At the PBE+D3(BJ) level, an atomically thin sheet of Ge1 S1 Se1 (P21/m, monoclinic) (number of layers: 1) shows a ΔEf of -0.2 eV per atom.
According to LDA, Ni1 Si1 V1 (F-43m, cubic) (remark: doubtful: it includes the strain energy of another functional's geometry) has a ΔEf of -0.4 eV per atom.
At the MACE-MPA-0 (machine-learned potential) level, Al3 As4 In1 (P-43m, cubic) shows a ΔEf of -0.4 eV per atom.
According to LDA, ScSbSeTe2 (R3m) (remark: doubtful: it includes the strain energy of another functional's geometry) has a ΔEf of -0.8 eV per atom.
At the r²SCAN level, Ge3 Ir4 Pd4 Si5 (Pm, monoclinic) shows a ΔEf of -0.6 eV per atom.
According to MS2, Cu2 In1 O4 Sc1 (C2/m, monoclinic) (remark: doubtful: it includes the strain energy of another functional's geometry) has a ΔEf of -1.8 eV per atom.
According to GGA-PBEsol, trigonal LN (remark: doubtful: it includes the strain energy of another functional's geometry) has a ΔEf of -2.6 eV per atom. Experimentally, it has a formation enthalpy of -1342 kJ/mol (rhombohedral, powder, 298 K, oxide melt solution calorimetry with thermochemical cycle).
At the SevenNet-0 (machine-learned potential) level, dipotassium triselenide (K2Se3) (Cmc21, orthorhombic) shows a ΔEf of -0.8 eV per atom.
At the LDA level, Mo1 Te4 V1 (Pmma, orthorhombic) (remark: doubtful: it includes the strain energy of another functional's geometry) shows a ΔEf of -0.2 eV per atom.
According to r²SCAN, Co2 Si2 Ti1 V1 (Pmn21, orthorhombic) (remark: doubtful: it includes the strain energy of another functional's geometry) has a ΔEf of -0.7 eV per atom.
At the GGA-PBEsol level, In2TeS (Pmn21) shows a ΔEf of -0.4 eV per atom.
At the GGA-PBE level, Lu2Co5RuB4 (Cmmm) (remark: doubtful: it includes the strain energy of another functional's geometry) shows a ΔEf of -0.5 eV per atom.
At the GGA-PBE level, In3 S8 Sb3 Se1 (Cm, monoclinic) (remark: doubtful: it includes the strain energy of another functional's geometry) shows a ΔEf of -0.4 eV per atom.
At the r2SCAN+D3(BJ) level, Al1 As4 Ga1 In2 (P-42m, tetragonal) (remark: doubtful: it includes the strain energy of another functional's geometry) shows a ΔEf of -0.4 eV per atom.
At the GGA-PBEsol level, Mn ferrite (MnFe2O4) (Fd-3m, cubic) (remark: doubtful) shows a ΔEf of -1.3 eV per atom. Experiment gives it a formation enthalpy of -292.8 kcal/mol (spinel, 298 K, galvanic cell EMF).
At the GGA-PBE level, yttrium orthoniobate (YNbO4) (P21, monoclinic) shows a ΔEf of -3.1 eV per atom.
According to r²SCAN, Mg2CdZnO4 (Pm) (remark: doubtful: it includes the strain energy of another functional's geometry) has a ΔEf of -2.1 eV per atom.
According to LDA, Nb3 O8 W1 (C222, orthorhombic) has a ΔEf of -2.8 eV per atom.
According to PET-OMat-S (machine-learned potential), Pt1 Se4 Sn1 (C2/m, monoclinic) (remark: doubtful: it includes the strain energy of another functional's geometry) has a ΔEf of -0.4 eV per atom.
According to LDA, Cs1 O12 Rb1 W4 (F-43m, cubic) has a ΔEf of -2.5 eV per atom.
At the GGA-PBEsol level, C2 K1 La1 O6 (Cm, monoclinic) shows a ΔEf of -2.2 eV per atom.
At the GGA-PBE level, Ge1 Pt2 Si1 (Pmn21, orthorhombic) (remark: doubtful: it includes the strain energy of another functional's geometry) shows a ΔEf of -0.6 eV per atom.
At the r²SCAN level, P1 V1 Zr1 (Pnma, orthorhombic) (remark: doubtful: it includes the strain energy of another functional's geometry) shows a ΔEf of -1.2 eV per atom.
According to LDA, AlGa3P4 (P-43m) has a ΔEf of -0.4 eV per atom.
According to PW91, Si3 Sn5 (P-43m, cubic) (remark: doubtful: it includes the strain energy of another functional's geometry) has a ΔEf of 0.1 eV per atom.
At the PET-OMat-S (machine-learned potential) level, C4 Nb3 Ta1 (Pm-3m, cubic) shows a ΔEf of -0.6 eV per atom.
At the GGA-PBEsol level, Al1 As2 Ga2 Sb1 (I-4m2, tetragonal) shows a ΔEf of -0.3 eV per atom.
According to GGA-PBE, Cd4 Se1 Te3 (P63mc, hexagonal) has a ΔEf of -0.5 eV per atom.
At the PBE+D3 level, Sb4Te5Se (Pm) (remark: doubtful: it includes the strain energy of another functional's geometry) shows a ΔEf of -0.4 eV per atom.
According to SevenNet-l3i5 (machine-learned potential), As4 Sr3 (Fdd2, orthorhombic) has a ΔEf of -1.0 eV per atom.
According to vdW-DF-cx, Mo2 Se1 Te3 (Pmn21, orthorhombic) (remark: doubtful: it includes the strain energy of another functional's geometry) has a ΔEf of -0.4 eV per atom.
At the SevenNet-0+D3(BJ) (machine-learned potential) level, lanthanum oxide fluoride (LaOF) (F-43m, cubic) shows a ΔEf of -3.9 eV per atom. As measured, LaOF (R-3m) has a formation enthalpy of -1211 kJ/mol (powder, 298 K, oxide melt drop solution calorimetry).